Calculated properties

When NiRuGeSi (No. 6) is calculated with SevenNet-0 (machine-learned potential), the formation energy from the elements is -0.44 eV/atom.
When ordered InTe₀.₃₇₅Se₀.₃₇₅S₀.₂₅ (No. 156) is calculated with PBE+D3(BJ), the cell volume per atom is 30.8 Å3/atom.
When L12 Cu₃Au (No. 221) (uniaxial ε_[001] = +3%, ε_⊥ = 0) is calculated with GGA-PBEsol, the mean nearest-neighbour (NN) spacing is 2.626 Å, the minimum first-shell coordination distance d_min of Au is 2.626 Å and the first-shell Au bond distance (max.) is 2.666 Å.
When ordered WGe₀.₅Si₁.₅ (No. 12) is calculated with SevenNet-0 (machine-learned potential), the formation energy from the elements is -0.30 eV/atom.
We ran r²SCAN on ordered Sc₀.₂₅Ga₀.₂₅Al₀.₅N (No. 6) and found that its formation energy from the elements is -1.38 eV/atom.
We ran GGA-PBEsol on MgNaHBr₂ (No. 47) (under an applied pressure of 2 GPa) and found that its first-shell H bond distance (max.) is 1.822 Å and its change in cell volume is -5.417 %.
We ran SevenNet-l3i5 (machine-learned potential) on PbAl2TiO6 (P-3m1) and found that its second-order elastic constant C44 is 78.32 GPa.
When cobalt monogermanide (No. 194) is calculated with GGA-PBEsol (remark: doubtful: it includes the strain energy of another functional's geometry), the structural energy difference relative to the C2/m form is 83.07 meV per atom.
When Hf3ZrTi2N6 (P-1) is calculated with PET-OMat-S (machine-learned potential), the Hill shear modulus is 141.6 GPa, the isotropic Young's modulus in the Voigt–Reuss–Hill (VRH) scheme is 356.8 GPa, the Poisson's ratio (Hill) is 0.260, the aggregate compressional wave velocity V_P is 6.600 km s⁻¹, the polycrystalline shear wave velocity is 3.760 km s⁻¹ and the Debye temperature (elastic) is 557.1 K.
We ran PET-OMat-S (machine-learned potential) on lithium chromium telluride (LiCrTe₂) (No. 164) and found that its formation energy from the elements is -0.55 eV/atom.
When barium cadmium tungsten oxide (BaCdW₂O₈) (No. 82) is calculated with HSE06@PBE, the calculated minimum direct energy gap is 4.486 eV.
We ran WC on Ni₂CoSn intermetallic (No. 216) (remark: not the ground state) and found that its cell volume per atom is 12.5 Å3/atom.
When Ir4SiGe3 (Cm) is calculated with GGA-PBEsol, the ρ is 13.40 g/cm^3, the mean nearest-neighbour (NN) spacing is 2.436 Å, the lattice parameter along the a axis is 12.72 Å, the b is 3.716 Å, the cell length c is 5.383 Å and the conventional unit cell angle β is 98.77 degrees.
We ran HSE06@PBE on wurtzite magnesium telluride (No. 186) and found that its calculated minimum direct energy gap is 3.284 eV. Experiment gives it a band gap of 3.49 eV (β, wurtzite, direct).
We ran r²SCAN on indium monosulfide (No. 225) and found that its DOS within ~0.4 eV of E_F is 0.416 states/eV per atom.
We ran LDA on ThCr2Si2-type Co₂BaAs₂ and found that its electronic density of states at the Fermi level N(E_F) is 0.794 states/eV per atom, its spin polarization near the Fermi level is 18.67 % and its max. atomic spin moment m_s is 0.434 μ_B.
We ran PET-OMAD-S+D3(BJ) (machine-learned potential) on tin(IV) nitride (No. 220) and found that its bulk elastic modulus is 80 GPa. In experiments on Sn3N4 (γ, spinel, Fd-3m), the bulk modulus is 149 GPa (equation of state).
When magnesium metatitanate (No. 12) is calculated with r²SCAN, the calculated band gap is 3.27 eV. Experimentally, MgTiO3 (geikielite, R-3) has a band gap of 3.7 eV.
When lanthanum scandium aluminum oxide (LaScAl₂O₆) (No. 121) is calculated with SevenNet-0+D3(BJ) (machine-learned potential) (remark: without LO-TO splitting), the highest phonon wavenumber at q = 0 (without LO–TO splitting) is 763 cm-1.
We ran TPSS on sodium copper oxide (Na₂CuO₂) (No. 71) and found that its max. atomic spin moment m_s is 0.535 μ_B.
When Ba3ZnP2S (P4/mmm) (at 0.5 GPa) is calculated with PBE+D3(BJ), the cell volume per atom is 32.2 Å3/atom.
When ordered Sn₀.₂Si₀.₈C (No. 160) (uniaxially strained by -1.6% along [0001]) is calculated with GGA-PBE, the direction-averaged hole mass m_h (harmonic mean) is 0.632 mₑ, the ΔE vs. the undeformed cell is 4.469 meV per atom and the uniaxial stress σ (positive in tension) is -7.664 GPa.
We ran PET-OMat-S (machine-learned potential) on Mo₃Cr₃Ga₂ intermetallic (No. 155) and found that its second-order elastic constant C44 is 105.8 GPa, its Poisson's ratio (Hill) is 0.302, its aggregate compressional wave velocity V_P is 6.276 km s⁻¹, its polycrystalline shear wave velocity is 3.341 km s⁻¹ and its Debye temperature (elastic) is 464.0 K.
We ran PET-OMat-S (machine-learned potential) on strontium copper antimonide (SrCuSb) (No. 216) (remark: without LO-TO splitting) and found that its highest phonon wavenumber at q = 0 (without LO–TO splitting) is 149 cm-1.
We ran PET-OMat-S (machine-learned potential) on SnPb3 (Fm-3m) and found that its cell volume per atom is 31.2 Å3/atom.
We ran GGA-PBE on AuNiSn2 (P3m1) and found that its cell volume per atom is 20.3 Å3/atom.
When Fe₂Co₃Ni₃ intermetallic (No. 115) (biaxial ε_∥ = -2.4%, (001) plane) is calculated with GGA-PBEsol, the net magnetization is 1.49 Bohr magnetons per atom.
When W₆RuPt intermetallic (No. 123) is calculated with GGA-PBEsol, the formation energy from the elements is 0.12 eV/atom.
When CoPt intermetallic (No. 221) is calculated with LDA (remark: without LO-TO splitting), the highest phonon wavenumber at q = 0 (without LO–TO splitting) is 212 cm-1.
When ReSSe (No. 2) ((001) biaxial strain, ε_∥ = +2%, ε_⊥ = 0) is calculated with LDA, the calculated band gap is 0.89 eV. In the lab, unstrained ReSSe (alloy, P-1) shows an optical gap of 1.39 eV (exciton peak in optical absorption).
We ran LDA on ordered K₀.₅Li₀.₅Ta₀.₅Nb₀.₅O₃ (No. 146) and found that its calculated minimum direct energy gap is 2.772 eV.
When AlTlS2 (P63/mmc) (on the lattice of ScTlS2) is calculated with r²SCAN, the mean nearest-neighbour (NN) spacing is 2.722 Å and the mean distance between the aluminum site and the 6 closest atoms is 2.528 Å.